In2Au3P5 (space group R3m, no. 160) / MACE-MPA-0 (machine-learned potential) / K_0: 61 GPa
TaNb5S6 (space group P-31m), +3% biaxial strain in the (0001) plane / hybrid DFT (HSE06) (remark: doubtful) / energy relative to the unstrained structure: 26.67 meV per atom
Zr4PtCu (space group Cmmm, no. 65) / MACE-MPA-0 (machine-learned potential) / average volume per atom: 19.8 Å³/atom
Li5PS (space group P4/mmm, no. 123) / DSH / calculated band gap: 2.59 eV
Li2ScTlS2Se2 (space group P1), -1.5% uniaxial strain along [010] / r2SCAN+rVV10 / calculated band gap: 1.89 eV
Hg3ZnSe3Te (space group R3m, no. 160) / Stillinger-Weber (force field) / modulus of rigidity (Hill average): 20.28 GPa / aggregate Young's modulus Y (VRH): 54.06 GPa / c11: 82.59 GPa / c12: 40.71 GPa / c13: 37.70 GPa / c33: 87.37 GPa
YNi3ZnAl (space group P2/m, no. 10) / DFT (r2SCAN) / formation enthalpy: -0.49 eV/atom
Pt6SnPb5 (space group R32, no. 155), biaxial ε_∥ = -1.5%, (0001) plane / OFR2 / average volume per atom: 21.2 Å³/atom
CoCuTi2 (space group Imm2) / MACE-MPA-0 (machine-learned potential) / average volume per atom: 13.9 Å³/atom
V2Ag3Au5 (space group Amm2, no. 38) / BEEF-vdW / formation enthalpy: 0.10 eV/atom
rock-salt CdS (space group Fm-3m, no. 225) / DFT (r2SCAN) / average volume per atom: 20.3 Å³/atom [measured: CdS (F-43m): volume 24.81 Å³/atom (diffraction)]
Cs2SrPb2Se4 (space group C2/m, no. 12), biaxial ε_∥ = -1.5%, (001) plane / hybrid DFT (HSE06) / calculated band gap: 1.68 eV
Ba3SrN4Cl2 (space group P1, no. 1) / DFT (PBEsol) / formation enthalpy: -1.33 eV/atom
SrW2O6 (space group C2/m), -1.5% biaxial strain in the (001) plane, other dimensions held / DFT (r2SCAN) (remark: doubtful: two programs disagree under PBEsol) / energy relative to the unstrained structure: 7.157 meV per atom
TeO3 (space group P6322) / MGGAC / calculated band gap: 1.30 eV [measured: TeO3 (VF3-type rhombohedral (phase I, beta-TeO3), R-3c): band gap 3.25 eV (powder)]
Y2In (space group P63/mmc) / PBEsol+U / density of states within about 0.2 eV of the Fermi energy: 1.392 states/eV per atom
SrTiO3 (space group P2_1/m, no. 11), under uniaxial strain of +1.5% in the [001] direction / hybrid DFT (HSE06) / calculated smallest direct gap: 5.908 eV [measured: unstrained SrTiO3 (cubic perovskite, Pm-3m): smallest direct gap 3.77 eV (single crystal, 300 K, spectroscopic ellipsometry)]
Y2Si3Ge (space group C222_1, no. 20) / DFT (r2SCAN) / average volume per atom: 19.8 Å³/atom
Mg2RuPtCu4 (space group I4/mmm, no. 139) / DFT (LDA) / net magnetic moment μ: 0.00 μ_B/atom
CrMnCoSi (space group F-43m, no. 216) / DFT (r2SCAN) (remark: doubtful: the run may have ended in a false, metastable or unconverged electronic or spin state; without LO-TO splitting) / ω_max(Γ): 333 cm⁻¹
Ga4NP2Sb (space group P3m1, no. 156), under uniaxial strain of -2% in the [1-100] direction / DFT (r2SCAN) / average lateral strain: 0.565 %
Be2Al2Si2P5N (space group P1, no. 1), under uniaxial strain of -2.4% in the [100] direction / DFT (r2SCAN) (remark: doubtful) / static relative permittivity: 11.3
SnS2 (space group I4/mmm, no. 139) / DFT (LDA) (remark: without LO-TO splitting) / ω_max(Γ): 248 cm⁻¹ [measured: SnS2 (P-3m1): highest zone-centre phonon 339 cm⁻¹ (single crystal, room-temperature far-infrared reflectivity)]
Mg2SiO4 (space group Fd-3m), -1.5% uniaxial strain along [111] / PET-MAD-S 1.6 (machine-learned potential) / energy relative to the unstrained structure: 2.160 meV per atom / axial stress under uniaxial loading (tensile positive): -4.971 GPa
Pb2SeTe (space group Pmm2, no. 25) / PET-OMat-S (machine-learned potential) / formation enthalpy: -0.47 eV/atom
Al2SiS (space group I-42d, no. 122) / hybrid DFT (HSE06) / calculated smallest direct gap: 2.177 eV
InBiS2 (space group R-3m) / hybrid DFT (HSE06) (remark: doubtful: the gap is so narrow that the bands may be inverted) / hole conductivity effective mass (directional harmonic mean): 0.097 m_0
Ti4C2SiSn (space group P-6m2, no. 187) / DFT (r2SCAN) / density: 5.422 g/cm^3 / ⟨d_NN⟩: 2.298 angstrom / lattice parameter a: 3.111 angstrom / lattice constant c: 13.24 angstrom / mean Ti-site bond distance (CN = 3): 2.130 angstrom
MoP2 (space group Cmc2_1, no. 36), under uniaxial strain of -1% in the [100] direction / hybrid DFT (HSE06) / calculated band gap: 0.00 eV [measured: unstrained MoP2 (orthorhombic Cmc21): band gap 0 eV (metallic, no gap)]
Zr5MoN6 (space group P-6m2, no. 187) / AM05 / average volume per atom: 11.4 Å³/atom
AgCuIn2Te4 (space group I-42m, no. 121), biaxial ε_∥ = -1%, (001) plane / r2SCAN+D3(BJ) / average volume per atom: 31.3 Å³/atom
Hf2PbSiO8 (space group Cmm2), on the lattice of Hf2SnSiO8 / r2SCAN50 / calculated band gap: 6.76 eV